Calculated properties

trigonal SnSi5C6 (P3m1, trigonal), -1.2% equibiaxial strain in (0001) by GFN1-xTB (tight binding) => hole mass (harmonic mean over directions) 1.176 m_e, energy relative to the unstrained cell 5.241 meV/atom, mean in-plane stress, positive in tension -6.155 GPa
monoclinic AlBN2 (C2/m, monoclinic) by vdW-DF-cx => computed smallest direct gap 3.090 eV
W2SSe3, ultrathin sheet, uniaxial strain εyy = +2%, y in-plane and ⊥ shortest lattice vector by DFT (PBEsol) (remark: doubtful) => electron affinity 3.62 eV
Hf3S5Se, ultrathin sheet, both in-plane lattice constants changed by +1.5% by PET-OMAD-S+D3(BJ) (machine-learned potential) => lowest optical phonon at the zone centre (negative if imaginary) 49.07 cm⁻¹
orthorhombic Ca2RuO4 (Cmce, orthorhombic), -1.5% [010] uniaxial strain by DFT (PBEsol) => lattice constant a 12.48 Å, lattice constant b 5.157 Å, lattice constant c 5.285 Å, density 4.791 g/cm³, mean distance to the nearest neighbour 2.053 Å, shortest distance from O to its first shell of neighbours 1.911 Å
rhombohedral AgCuCoSn (R3m, rhombohedral) by PET-OMat-S (machine-learned potential) => formation energy 0.16 eV per atom
PtPdS4, ultrathin sheet, both in-plane lattice constants changed by +3% by DFT (PBE) => electron effective mass 0.37 electron masses
tetragonal AgCuAl (I4mm, tetragonal), P = 16 GPa by DFT (PBE) => computed band gap 0.00 eV
rhombohedral Y2ScGaN4 (R3m, rhombohedral) by HSE03 => computed smallest direct gap 2.208 eV
B1 AlAs by PET-MAD-S 1.6 (machine-learned potential) => shear modulus (Hill average) 50.37 GPa, Young's modulus (Hill average) 126.7 GPa, energy relative to the P63/mmc structure 28.82 meV/atom; vs experiment: AlAs (F-43m): shear modulus 44 GPa, Young's modulus 116 GPa
tetragonal NbGa3 (I4/mmm, tetragonal) by PET-MAD-S 1.6 (machine-learned potential) => volume 15.7 Å³ per atom; vs experiment: volume 15.69 Å³/atom (diffraction)
cubic Li6CaCl8 (Fm-3m, cubic) by DFT (PBEsol) => volume 18.5 Å³ per atom
hexagonal SrTiRu6Si4 (P6/mmm, hexagonal) by DFT (PBEsol) => density 7.561 g/cm³, mean distance to the nearest neighbour 2.513 Å, lattice constant a 5.454 Å, lattice constant c 7.284 Å, mean distance from the Ti site to its 20 nearest neighbours 3.261 Å
rhombohedral NaBiH6 (R-3, rhombohedral), +0.75% equibiaxial strain in (0001) by MACE-MPA-0 (machine-learned potential) => energy relative to the unstrained cell 0.080 meV/atom, mean in-plane stress, positive in tension 0.120 GPa
Ga3NPAs (P3m1) by PET-OMat-S (machine-learned potential) => bulk modulus 80 GPa
orthorhombic NbPtS2Se2 (Imm2, orthorhombic) by DFT (PBEsol) => volume 20.3 Å³ per atom
TiO2 (P3221) by DFT (PBE) => lowest optical phonon at the zone centre (negative if imaginary) 21.40 cm⁻¹, mean electronic relative permittivity 3.657, long-wavelength refractive index (mean over directions) 1.912, birefringence (extraordinary less ordinary index) 0.036; vs experiment: TiO2 (anatase, I41/amd): refractive index 2.55 (visible); TiO2 (rutile, P42/mnm): electronic permittivity 7.33 (low temperature), size of the birefringence 0.287 (visible)
cubic SrHfO3 (Pm-3m, cubic) by DFT-LDA => Poisson's ratio (Hill average) 0.256, longitudinal speed of sound in a polycrystal 6.572 km/s, transverse speed of sound in a polycrystal 3.762 km/s, elastic Debye temperature 522.6 K; vs experiment: SrHfO3 (orthorhombic perovskite, Pnma): longitudinal speed of sound 6118 m/s (ceramic, 298 K, 91% dense, ultrasonic pulse-echo), transverse speed of sound 3.531 km/s (ceramic, 298 K, 91% dense, ultrasonic pulse-echo), Debye temperature 490 K (ceramic, from elastic constants, 91% dense, ultrasonic pulse-echo)
Ba2RhVO6 (Fm-3m) by PBE+U => magnetic moment 0.00 μB per atom
orthorhombic MoMnO4 (Cmmm, orthorhombic), P = 5 GPa by DFT-LDA => magnetic moment 0.38 μB per atom
VSnTe4 (P2/m), +1.5% shear strain between [100] and [010] by rVV10 => magnetic moment 0.00 μB per atom
CdSeO4 (Cmcm) by DFT (PBE) => density 4.634 g/cm³, mean distance to the nearest neighbour 1.775 Å, lattice constant a 5.706 Å, lattice constant b 8.692 Å, lattice constant c 7.382 Å, mean distance from the Cd site to its 6 nearest neighbours 2.342 Å
tetragonal Tl2BrI (P4/mmm, tetragonal) by PET-OMAD-S (machine-learned potential) => volume 38.2 Å³ per atom
trigonal Ga2AlN3 (P3m1, trigonal) by DFT (PBE) => volume 11.4 Å³ per atom
Sr2ZrRuO6 (C2/m), +0.75% uniaxial strain along [100] by DFT (PBEsol) => density of states within about 0.2 eV of the Fermi level 0.259 states/eV per atom, spin polarisation near the Fermi level -94.93 %, largest spin moment on one atom 1.065 μB, energy relative to the unstrained cell 0.418 meV/atom, uniaxial stress, positive in tension 1.462 GPa
orthorhombic In4Al2P3As3 (Pmm2, orthorhombic), -3% equibiaxial strain in (001) by HSE06@PBE => computed band gap 1.41 eV
SnSSe, sheet by HSE03 => computed band gap 1.54 eV
rhombohedral SnSi4C3Ge2 (R3m, rhombohedral) by WC => volume 15.5 Å³ per atom
tetragonal TiCo2Ta (P4/mmm, tetragonal) by rSCAN => density of states within about 0.4 eV of the Fermi level 0.649 states/eV per atom, largest spin moment on one atom 1.368 μB
MgZnGe2O6 (R3) by MACE-MPA-0+D3(BJ) (machine-learned potential) (remark: without LO-TO splitting) => highest zone-center phonon 669 cm⁻¹
RbSn2PCl6 (P4/mmm) by DFT (PBEsol) => volume 30.0 Å³ per atom
orthorhombic FeCoNi (Imm2, orthorhombic), +1.5% [010] uniaxial strain by DFT-LDA => lattice constant a 2.382 Å, lattice constant b 3.533 Å, lattice constant c 7.278 Å, density 9.405 g/cm³, mean distance to the nearest neighbour 2.382 Å, shortest distance from Co to its first shell of neighbours 2.382 Å